| Formula | Space group | experiment | Functional | Calculated minimum direct band gap [eV] |
|---|---|---|---|---|
| LaTaON2 | I212121 | LaTaON2 (alloy, Imma): band gap = 2.0 eV (optical measurement) | DFT-HSE06 | 2.05 |